monoclinic lanthanum orthotantalate (LaTaO4) (space group P2/c) by r2SCAN -> lattice constant a 5.320 Å, lattice constant b 5.721 Å, lattice constant c 5.480 Å, density 7.694 g/cm³, mean distance to the nearest neighbour 2.003 Å, β of the conventional cell 96.62 °
L12 Co3Ta (space group Pm-3m) by PBEsol -> lattice constant a 3.597 Å, density 12.77 g/cm³, mean distance to the nearest neighbour 2.543 Å, shortest distance between two atoms 2.543 Å; vs expt.: a = 3.647 Å (α, Cu3Au type, metastable phase, X-ray diffraction), density 12.25 g/cm³ (α, Cu3Au type, X-ray density, metastable phase, X-ray diffraction)
trigonal MoSe4W (space group P-3m1), bromine substitutional on selenium (site 2 of 4), on 1 of 24 sublattice sites by PBE+D3(BJ) -> lattice constant a 3.274 Å, lattice constant c 25.57 Å, mean distance from the doped site to its 3 nearest neighbours 2.645 Å, change in volume per atom -0.096 %
monoclinic zinc monosulfide (ZnS) (space group Cm), aluminum substitutional on zinc (site 2 of 5), on 1 of 15 sublattice sites by PBEsol -> lattice constant a 6.599 Å, lattice constant b 3.807 Å, lattice constant c 15.68 Å, mean distance from the doped site to its 4 nearest neighbours 2.288 Å, change in volume per atom 1.123 %
hexagonal MoSe2Te2W (space group P-6m2), antimony substitutional on selenium, on 1 of 8 sublattice sites by rev-vdW-DF2 -> lattice constant a 3.446 Å, lattice constant c 13.31 Å, mean distance from the doped site to its 3 nearest neighbours 2.744 Å, change in volume per atom -0.060 %
hexagonal Te4TiW (space group P-6m2) by rev-vdW-DF2 -> lattice constant a 3.619 Å, lattice constant c 13.85 Å
cubic AsIn4P3 (space group P-43m), nitrogen substitutional on arsenic, on 1 of 4 sublattice sites by r2SCAN -> lattice constant a 5.880 Å, mean distance from the doped site to its 4 nearest neighbours 2.236 Å, change in volume per atom -3.653 %
Ti4Si3Ge (space group Cmmm) by LDA -> lattice constant a 7.188 Å, lattice constant b 8.399 Å, lattice constant c 3.742 Å
SnGe2C (space group R3m), Ga substituting for Ge (next to 3 Ge and 1 Sn), 1 in 14 by PBEsol -> lattice constant a 3.749 Å, lattice constant c 18.89 Å, mean distance from the doped site to its 4 nearest neighbours 2.415 Å, change in volume per atom -0.306 %
tetragonal Co6NbTi (space group P4/mmm), tantalum substitutional on niobium, on 1 of 4 sublattice sites by r2SCAN -> lattice constant a 3.576 Å, lattice constant c 7.132 Å, mean distance from the doped site to its 12 nearest neighbours 2.539 Å, change in volume per atom 0.022 %
rhombohedral Al2GaScSe6 (space group R3) by r2SCAN -> lattice constant a 6.535 Å, lattice constant c 17.64 Å
shandite-type Ni3S2Sn2 (space group R-3m), selenium substitutional on sulfur, on 1 of 8 sublattice sites by PBEsol -> lattice constant a 5.424 Å, lattice constant c 13.12 Å, mean distance from the doped site to its 3 nearest neighbours 2.292 Å, change in volume per atom 0.764 %
monoclinic Sb4Se3Te3 (space group C2/m) by rev-vdW-DF2 -> lattice constant a 19.78 Å, lattice constant b 4.191 Å, lattice constant c 7.260 Å, density 6.149 g/cm³, mean distance to the nearest neighbour 2.914 Å, β of the conventional cell 96.72 °
monoclinic Al2As5GaIn2 (space group Cm) by PBEsol -> lattice constant a 7.149 Å, lattice constant b 4.128 Å, lattice constant c 17.07 Å
rhombohedral Ge3Sb2Se6 (space group R3m) by rVV10 -> lattice constant a 4.031 Å, lattice constant c 61.96 Å
rhombohedral Al3InO6 (space group R3) by PBEsol -> lattice constant a 4.964 Å, lattice constant c 13.32 Å
SrCl2 (space group Pnnm) by r2SCAN -> lattice constant a 6.673 Å, lattice constant b 6.735 Å, lattice constant c 4.474 Å, density 2.618 g/cm³, mean distance to the nearest neighbour 2.895 Å, shortest distance between two atoms 2.895 Å; vs expt.: SrCl2 (fluorite, Fm-3m): density 3.052 g/cm³ (300 K, X-ray)
tetragonal O6Sr2TiZr (space group I4/m) by PBE -> lattice constant a 5.683 Å, lattice constant c 8.152 Å, density 5.176 g/cm³, mean distance to the nearest neighbour 2.125 Å, shortest distance between two atoms 1.983 Å
monoclinic Ge3Si5Sn4 (space group Cm) by PBEsol -> lattice constant a 10.15 Å, lattice constant b 4.134 Å, lattice constant c 16.04 Å
monoclinic magnesium titanium trioxide (MgTiO3) (space group C2/m) by PBE -> lattice constant a 12.94 Å, lattice constant b 3.191 Å, lattice constant c 5.850 Å, density 3.374 g/cm³, mean distance to the nearest neighbour 1.867 Å, β of the conventional cell 101.7 °; vs expt.: MgTiO3 (geikielite, ilmenite type, R-3): density 3.896 g/cm³ (299 K, X-ray diffraction)
trigonal AsIn2P (space group P3m1), germanium substitutional on indium (next to 1 As and 3 P), Ge doping level: 25% by PBEsol -> lattice constant a 4.233 Å, lattice constant c 6.654 Å, mean distance from the doped site to its 4 nearest neighbours 2.483 Å, change in volume per atom -3.496 %
trigonal C5Si4Ta (space group P3m1), phosphorus substitutional on carbon (site 3 of 5), on 1 of 20 sublattice sites by r2SCAN -> lattice constant a 3.147 Å, lattice constant c 13.29 Å, mean distance from the doped site to its 4 nearest neighbours 2.237 Å, change in volume per atom 2.273 %
epsilon-Au3In by r2SCAN -> lattice constant a 4.726 Å, lattice constant b 6.005 Å, lattice constant c 5.195 Å; vs expt.: a = 4.746, b = 5.864, c = 5.168 Å (diffraction, on the paper's own axes)
rhombohedral In2Ni3S2 (space group R-3m) by PBE -> lattice constant a 5.433 Å, lattice constant c 13.64 Å; vs expt.: a = 5.375, c = 13.564 Å (shandite, rhombohedral, 300 K, hexagonal setting, powder XRD)
rhombohedral GeSi7 (space group R3m) by PBEsol -> lattice constant a 3.869 Å, lattice constant c 37.86 Å
orthorhombic CdO6Sr5 (space group Pmmm) by PBEsol -> lattice constant a 3.582 Å, lattice constant b 5.084 Å, lattice constant c 10.68 Å
monoclinic Al4Mg (space group C2/m) by PBEsol -> lattice constant a 9.653 Å, lattice constant b 2.870 Å, lattice constant c 7.137 Å, density 2.544 g/cm³, mean distance to the nearest neighbour 2.852 Å, β of the conventional cell 119.2 °
SrHfRu2Ge2 (space group Pmn21) by PBE -> lattice constant a 4.427 Å, lattice constant b 7.390 Å, lattice constant c 7.121 Å, density 8.747 g/cm³, mean distance to the nearest neighbour 2.610 Å, shortest distance between two atoms 2.494 Å
orthorhombic strontium titanium trioxide (SrTiO3) (space group Amm2), niobium substitutional on titanium, Nb doping level: 25% by PBEsol -> lattice constant a 3.929 Å, lattice constant b 5.556 Å, lattice constant c 5.556 Å, mean distance from the doped site to its 6 nearest neighbours 1.970 Å, change in volume per atom 2.408 %
tungsten(IV) telluride (WTe2), scandium substitutional on tungsten in a sheet, on 1 of 12 sublattice sites by PBE -> lattice constant a 3.603 Å, height between the outermost atoms 3.665 Å, mean distance from the doped site to its 6 nearest neighbours 2.867 Å, change in area per atom 2.000 %
trigonal MoS2Te2W (space group P3m1), antimony substitutional on sulfur (next to 3 Mo), Sb doping level: 12.5% by rev-vdW-DF2 -> lattice constant a 3.373 Å, lattice constant c 13.32 Å, mean distance from the doped site to its 3 nearest neighbours 2.737 Å, change in volume per atom 1.802 %
tetragonal GeO4Si (space group P-421m) by r2SCAN -> lattice constant a 4.295 Å, lattice constant c 5.561 Å